DFT results

Within MS2, KO in P4₂/mnm is found to have a median energy of the optical transitions of 9.652 eV.
Within PBEsol+DMFT, TiS₂ in P4₂/mnm is found to have a calculated band gap of 0.00 eV. In experiments on TiS2 (1T, P-3m1), the band gap is 0.17 eV.
Within r2SCAN, Ir₂B in Pnnm is found to have a density of states within about 0.2 eV of the Fermi level of 0.500 states/eV per atom.
FeC2N2SeS in Cm was studied in r2SCAN+rVV10 (remark: not the ground state), where its mean distance from S to its nearest neighbour equals 1.643 Å and its mean distance from Se to its nearest neighbour equals 1.791 Å.
Within LDA, I₂Br in C2 (+3% uniaxial strain along [010]) (remark: without LO-TO splitting) is found to have a highest zone-center phonon of 174 cm⁻¹.
Within HSE03, Ni₂B in I4/mcm (+1% biaxial strain in the (001) plane) is found to have a volume of 8.6 Å³ per atom. Experimentally, unstrained Ni2B (I4/mcm) has a volume of 8.82 Å³/atom (diffraction).
Within HSE06, Cs₂LaBiTe₄ in P2/m is found to have a calculated smallest direct gap of 2.207 eV.
Within HSE06, BaBiSe₃ in C2/m is found to have a volume of 35.1 Å³ per atom. In experiments on BaBiSe3 (P212121), the volume is 30.14 Å³/atom (diffraction).